wurtzite SZn, Be_Zn defect, 1 out of 18; DFT-HSE06; calculated max. energy gap near EF: 3.473 eV; calculated energy of the lowest unoccupied state relative to the highest occupied state: 3.473 eV; vs experiment: undoped SZn (2H, P63mc): band gap = 3.91 eV (2 K, gap at Gamma)
ordered Hf0.25Zr0.5Ti0.25S2 (P3m1), In_Ti defect, 1 out of 4; HSE06+D3(BJ); calculated max. energy gap near EF: 1.091 eV; calculated energy of the lowest unoccupied state relative to the highest occupied state: 0.000 eV
O6Sr2TeZn (C2/m); HISS; calculated max. energy gap near EF: 4.847 eV; calculated energy of the lowest unoccupied state relative to the highest occupied state: 4.847 eV; vs experiment: band gap = 4.14 eV (powder, 298 K, diffuse reflectance)
Ge2LuO8Ta (I-4), Va_Ge^0 defect (site 1 of 2), 24-site supercell; HSE12; calculated max. energy gap near EF: 3.442 eV; calculated energy of the lowest unoccupied state relative to the highest occupied state: 3.442 eV; total magnetization of the cell: 4 μ_B; maximum site-projected spin moment: 0.801 μ_B
ordered Cd0.875Zn0.125S0.625Se0.375 (P3m1), Cd_i^0 defect, 48-site supercell; DFT-PBEsol; calculated max. energy gap near EF: 0.342 eV; calculated energy of the lowest unoccupied state relative to the highest occupied state: 0.000 eV
Sr2CoNbO6 (Fm-3m); mBEEF; calculated max. energy gap near EF: 1.804 eV; calculated energy of the lowest unoccupied state relative to the highest occupied state: 1.804 eV
KRhSe2 (R-3m), Ba substituting for K, 14.3% Ba; DFT-HSE06; calculated max. energy gap near EF: 1.715 eV; calculated energy of the lowest unoccupied state relative to the highest occupied state: 0.000 eV
Pb5CdS3Se3 (Pmm2); DFT-HSE06; calculated max. energy gap near EF: 0.677 eV; calculated energy of the lowest unoccupied state relative to the highest occupied state: 0.677 eV
tetragonal S2Si (I-42d), Rh_Si defect, 1 out of 8; DD-r2SCANH; calculated max. energy gap near EF: 1.632 eV; total magnetization of the cell: 1 μ_B; maximum site-projected spin moment: 0.590 μ_B
orthorhombic MgN2Si, Au_Si defect, doped with 25% gold; TASK (remark: doubtful: the moment doesn't fit the electron count, so bands are partly filled on this k-mesh); calculated max. energy gap near EF: 2.976 eV; calculated energy of the lowest unoccupied state relative to the highest occupied state: 0.000 eV; vs experiment: undoped MgN2Si (wurtzite-type superstructure, orthorhombic, Pna21): band gap = 5.6 eV (powder, X-ray absorption and emission spectroscopy)
AlInMgO4 (Cm); MS0; calculated max. energy gap near EF: 2.995 eV; calculated energy of the lowest unoccupied state relative to the highest occupied state: 2.995 eV
AsBr5Cs2 (I4mm), Va_Br^0 defect (site 2 of 2), 32-site supercell; mBEEF; calculated max. energy gap near EF: 1.553 eV; calculated energy of the lowest unoccupied state relative to the highest occupied state: 1.553 eV
SrHF (P4/nmm), Br substituting for F, 1 in 8; DFT-r2SCAN; calculated max. energy gap near EF: 3.153 eV; calculated energy of the lowest unoccupied state relative to the highest occupied state: 3.153 eV
Bi3InS6 (Cm), I substituting for S (site 3 of 6), 1 in 18; HSE06+D3(BJ); calculated max. energy gap near EF: 1.494 eV; calculated energy of the lowest unoccupied state relative to the highest occupied state: 0.000 eV
Ag2Cl6PbSn (R3), I_Cl defect (site 1 of 2), 1 out of 24; TM; calculated max. energy gap near EF: 2.533 eV; calculated energy of the lowest unoccupied state relative to the highest occupied state: 2.533 eV
ordered AlAs0.8Sb0.2 (Cm); HSE12; calculated max. energy gap near EF: 1.963 eV; calculated energy of the lowest unoccupied state relative to the highest occupied state: 1.963 eV